Au4Ag [C2/m]
functional: EAM (force field)
Hill shear modulus: 30.30 GPa
Young's modulus (Voigt–Reuss–Hill average): 85.28 GPa

CrMoN2 [R-3m]
functional: MACE-MPA-0 (machine-learned potential)
remark: not the ground state
Hill shear modulus: 87.94 GPa
Young's modulus (Voigt–Reuss–Hill average): 232.8 GPa
elastic constant C11: 378.9 GPa
elastic constant C12: 172.4 GPa
elastic constant C13: 161.7 GPa
elastic constant C33: 266.1 GPa

CsLaIrO4 [I4mm]
functional: SevenNet-l3i5 (machine-learned potential)
Hill shear modulus: 25.64 GPa
Young's modulus (Voigt–Reuss–Hill average): 71.43 GPa
elastic constant C11: 171.8 GPa
elastic constant C12: 47.37 GPa
elastic constant C13: 86.56 GPa
elastic constant C33: 260.9 GPa

In3Ga2AlAs6 [P3m1]
functional: PET-OMat-S (machine-learned potential)
Hill shear modulus: 29.32 GPa
Young's modulus (Voigt–Reuss–Hill average): 74.12 GPa
elastic constant C11: 92.80 GPa
elastic constant C12: 36.22 GPa
elastic constant C13: 25.31 GPa
elastic constant C33: 111.9 GPa

ZnGeN2 [R3m]
functional: DFT-LDA
Hill shear modulus: 84.66 GPa
Young's modulus (Voigt–Reuss–Hill average): 219.1 GPa
elastic constant C11: 311.7 GPa
elastic constant C12: 126.2 GPa
elastic constant C13: 93.94 GPa
elastic constant C33: 344.8 GPa

CsBr [Pm-3m], constrained to the CsCl lattice
functional: GGA-PBEsol
Hill shear modulus: 15.55 GPa
Young's modulus (Voigt–Reuss–Hill average): 39.67 GPa
elastic constant C11: 45.89 GPa
elastic constant C12: 21.17 GPa
elastic constant C44: 18.14 GPa
experiment: unstrained CsBr (CsCl type, Pm-3m): C12 = 8.07 GPa (single crystal, 298 K); unstrained CsBr (Pm-3m): shear modulus = 8.8 GPa, Young's modulus = 22.7 GPa (polycrystal, 260 K, Hill average computed from single-crystal elastic constants), C11 = 31 GPa (single crystal, 293 K, ultrasonic), C44 = 7.6 GPa (single crystal, 298 K, adiabatic)

TaMo3C4 [Pm-3m]
functional: r²SCAN
Hill shear modulus: 184.5 GPa
Young's modulus (Voigt–Reuss–Hill average): 469.5 GPa
elastic constant C12: 174.8 GPa
elastic constant C44: 148.4 GPa

LiScSTe [Pmm2]
functional: GGA-PBEsol
remark: doubtful
Hill shear modulus: 31.11 GPa
Young's modulus (Voigt–Reuss–Hill average): 78.49 GPa
νH: 0.261
vL (polycrystal): 4.876 km/s
vt (polycrystal): 2.771 km/s
Debye temperature from elastic constants: 328.9 K

Tl6Sb5Bi [P-4m2]
functional: PET-OMAD-S (machine-learned potential)
Hill shear modulus: 15.07 GPa
Young's modulus (Voigt–Reuss–Hill average): 39.79 GPa
elastic constant C11: 59.55 GPa
elastic constant C12: 20.36 GPa
elastic constant C13: 30.70 GPa
elastic constant C33: 49.24 GPa

Li2MgPb [P63/mmc]
functional: MACE-MPA-0 (machine-learned potential)
Hill shear modulus: 18.29 GPa
Young's modulus (Voigt–Reuss–Hill average): 45.27 GPa
elastic constant C11: 64.78 GPa
elastic constant C12: 26.72 GPa
elastic constant C13: 5.16 GPa
elastic constant C33: 59.40 GPa

HfZrTiN3 [P3m1]
functional: PET-MAD-S 1.6 (machine-learned potential)
Hill shear modulus: 140.4 GPa
Young's modulus (Voigt–Reuss–Hill average): 347.6 GPa
elastic constant C11: 390.7 GPa
elastic constant C12: 111.2 GPa
elastic constant C13: 153.8 GPa
elastic constant C33: 371.7 GPa

ordered GaSbS1.5Te1.5 [Cm]
functional: PET-OMat-S+D3(BJ) (machine-learned potential)
Hill shear modulus: 12.97 GPa
Young's modulus (Voigt–Reuss–Hill average): 33.21 GPa

h-ScN [P63/mmc]
functional: DFT-LDA
Hill shear modulus: 73.35 GPa
Young's modulus (Voigt–Reuss–Hill average): 194.1 GPa
νH: 0.323

ordered AlP0.5As0.5 [R3m]
functional: PET-OMat-S (machine-learned potential)
Hill shear modulus: 42.63 GPa
Young's modulus (Voigt–Reuss–Hill average): 107.2 GPa
elastic constant C11: 138.1 GPa
elastic constant C12: 45.36 GPa
elastic constant C13: 37.16 GPa
elastic constant C33: 147.5 GPa

InBr [Pm-3m]
functional: PET-MAD-S 1.6 (machine-learned potential)
Hill shear modulus: 7.87 GPa
Young's modulus (Voigt–Reuss–Hill average): 21.21 GPa
elastic constant C11: 37.28 GPa
elastic constant C12: 16.10 GPa
elastic constant C44: 6.44 GPa
νH: 0.347

Ti2CoCu [P4mm]
functional: PET-OMat-S (machine-learned potential)
Hill shear modulus: 59.35 GPa
Young's modulus (Voigt–Reuss–Hill average): 155.6 GPa
elastic constant C11: 192.5 GPa
elastic constant C12: 111.0 GPa
elastic constant C13: 113.8 GPa
elastic constant C33: 174.2 GPa

WNbAl10 [P312]
functional: SevenNet-l3i5 (machine-learned potential)
Hill shear modulus: 36.45 GPa
Young's modulus (Voigt–Reuss–Hill average): 99.24 GPa
elastic constant C11: 164.3 GPa
elastic constant C12: 109.9 GPa
elastic constant C13: 86.63 GPa
elastic constant C33: 178.3 GPa

InGaAlP3 [Cc]
functional: PET-OMAD-S+D3(BJ) (machine-learned potential)
Hill shear modulus: 36.89 GPa
Young's modulus (Voigt–Reuss–Hill average): 95.98 GPa
highest Gamma-point phonon wavenumber of the calculated cell: 444.2 cm⁻¹
relative energy vs. the Cm ordering with 71% heteroatomic pairs: -0.941 meV per atom

tetragonal HfO2
functional: GGA-PBEsol
Hill shear modulus: 69.59 GPa
Young's modulus (Voigt–Reuss–Hill average): 187.2 GPa
ΔE relative to Pca21: 25.10 meV per atom
experiment: HfO2 (P21/c): shear modulus = 109.2 GPa (powder, sonic resonance at room temperature); HfO2 (phase not stated): Young's modulus = 220 GPa

ordered In0.8Al0.2As [I-4]
functional: SevenNet-0 (machine-learned potential)
Hill shear modulus: 19.57 GPa
Young's modulus (Voigt–Reuss–Hill average): 51.42 GPa
elastic constant C11: 69.55 GPa
elastic constant C12: 33.29 GPa
elastic constant C13: 35.45 GPa
elastic constant C33: 66.95 GPa

HfWN2 [P-6]
functional: SevenNet-l3i5 (machine-learned potential)
Hill shear modulus: 86.35 GPa
Young's modulus (Voigt–Reuss–Hill average): 235.6 GPa
elastic constant C11: 388.2 GPa
elastic constant C12: 278.9 GPa
elastic constant C13: 204.0 GPa
elastic constant C33: 458.2 GPa

wurtzite SiGe [P63mc]
functional: PET-OMat-S (machine-learned potential)
Hill shear modulus: 51.93 GPa
Young's modulus (Voigt–Reuss–Hill average): 125.4 GPa
ΔE relative to P3m1: 5.35 meV per atom
νH: 0.208
hardness (Vickers, empirical estimate): 7.842 GPa
vL (polycrystal): 6.078 km/s

AuNi3Sn4 [P2/m]
functional: SevenNet-l3i5 (machine-learned potential)
Hill shear modulus: 26.22 GPa
Young's modulus (Voigt–Reuss–Hill average): 72.53 GPa
νH: 0.383
vL (polycrystal): 3.850 km/s
vt (polycrystal): 1.675 km/s
Debye temperature from elastic constants: 211.7 K

WMo2N3 [P-6m2]
functional: PET-OMat-S (machine-learned potential)
Hill shear modulus: 219.2 GPa
Young's modulus (Voigt–Reuss–Hill average): 543.6 GPa
total-energy difference E − E(ordered P-3m1): -0.076 meV per atom